tetragonal CaWO4 (I41/a) (single point on the r2SCAN geometry) was studied in G0W0@HSE06, where its calculated bandgap energy equals 6.90 eV.
When BaMgF4 (Cmc21) is measured, the bulk modulus is 60.65 GPa (orthorhombic, 293 K, adiabatic, Hill average of single-crystal constants, ultrasonic pulse). orthorhombic BaMgF4 (Cmc21) was studied in LAK, where its bulk elastic modulus equals 62 GPa.
In experiments on PdPb2 (I4/mcm), a = 6.859, c = 5.838 Å. Within vdW-DF-cx, tetragonal PdPb2 (I4/mcm) is found to have a length of lattice vector a of 6.905 Å and a lattice constant c of 5.810 Å.
Experiment gives ThOSe (P4/nmm) a volume of 19.10 Å³/atom (diffraction). Within HSE06+D3, ThOSe (P4/nmm) is found to have an atomic volume of 18.3 Å³/atom.
Measurements on SrB6 (Pm-3m) find a formation enthalpy of -50.4 kcal/mol (298 K). cubic SrB6 (Pm-3m) was studied in GGA-PBEsol, where its E_form equals -0.45 eV per atom.
In the lab, RuP4 (P-1) shows a band gap of 0.64 eV (h, triclinic, powder, 400 to 550 K, thermal gap, twice the resistivity activation energy, resistivity vs temperature). triclinic RuP4 was studied in rev-vdW-DF2, where its calculated bandgap energy equals 1.05 eV.
cubic LaFe4Sb12 (Im-3) was studied in optB88-vdW, where its net spin moment equals 0.06 μB/atom.
Measurements on Ca2Fe2O5 (Pnma) find a = 5.425, b = 14.784, c = 5.593 Å (300 K, diffraction, on the paper's own axes). Within r²SCAN, Ca2Fe2O5 (Pnma) is found to have a length of lattice vector a of 5.425 Å, a b of 14.684 Å and a lattice constant c of 5.574 Å.
Measurements on InF3 (R-3c) find a cohesive energy of 4.31 eV per atom (heats of formation). Within r²SCAN, rhombohedral InF3 (R-3c) is found to have a cohesive energy per atom of 4.04 eV per atom.
orthorhombic BaFe2Se3 (Pnma) was studied in HSEsol, where its E_form equals -1.15 eV per atom.
Within LAK, monoclinic NiPS3 (C2/m) is found to have an atomic volume of 20.0 Å³/atom.
Within r2SCAN+D3, orthorhombic CaIrO3 (Cmcm) is found to have an elastic constant C33 of 371 GPa, an elastic constant C44 of 71.0 GPa and an elastic constant C66 of 84.5 GPa.
In the lab, GaN (F-43m) shows a = 4.52 Å (β). zinc-blende GaN was studied in BEEF-vdW, where its length of lattice vector a equals 4.565 Å.
yellow-phase CsSnI3 (Pnma) (after r2SCAN+rVV10 structural relaxation) was studied in CAM-B3LYP, where its calculated direct band gap equals 5.28 eV.
Within r2SCAN0, perovskite NaMnF3 is found to have a calculated direct band gap of 6.37 eV.
Measurements on TbB4 (P4/mbm) find a bulk modulus of 176.1 GPa (powder, 295 K, diamond-cell XRD to 10 GPa). Within BEEF-vdW, tetragonal TbB4 (P4/mbm) is found to have a bulk elastic modulus of 182 GPa.
When Na2Mg(CO3)2 (R-3) is measured, the bulk modulus is 68.6 GPa (single crystal, synchrotron single-crystal XRD in a diamond-anvil cell). eitelite Na2Mg(CO3)2 was studied in HSE, where its bulk elastic modulus equals 69 GPa.
As measured, CePO4 (P21/c) has a bulk modulus of 121 GPa (polycrystal). monazite CePO4 was studied in BLYP, where its bulk elastic modulus equals 97 GPa.
Within BLYP, cubic Laves phase LaAl2 is found to have an atomic volume of 23.7 Å³/atom.
In experiments on GeI2 (P-3m1), the band gap is 2.59 eV (optical measurement). 1T-GeI2 (after r2SCAN+rVV10 structural relaxation) was studied in CAM-B3LYP, where its calculated bandgap energy equals 5.14 eV.
Measurements on NaBr (Fm-3m) find a C44 of 9.9 GPa (NaCl structure, single crystal, 298 K, adiabatic, ultrasonic). Within vdW-DF2, NaCl-type NaBr is found to have an elastic constant C33 of 42.9 GPa, an elastic constant C44 of 10.4 GPa and an elastic constant C66 of 10.4 GPa.
orthorhombic LaRh (Cmcm) was studied in r²SCAN, where its cohesive energy per atom equals 5.45 eV per atom.
In the lab, LuPtBi (F-43m) shows a = 6.58 Å (half-Heusler (MgAgAs type), single crystal, X-ray diffraction). Within LDA, half-Heusler LuPtBi (F-43m) is found to have a length of lattice vector a of 6.519 Å.
In experiments on Ba2NiWO6 (Fm-3m), the volume is 13.12 Å³/atom (diffraction). Within HSE06+D3, Ba2NiWO6 (Fm-3m) is found to have an atomic volume of 12.8 Å³/atom.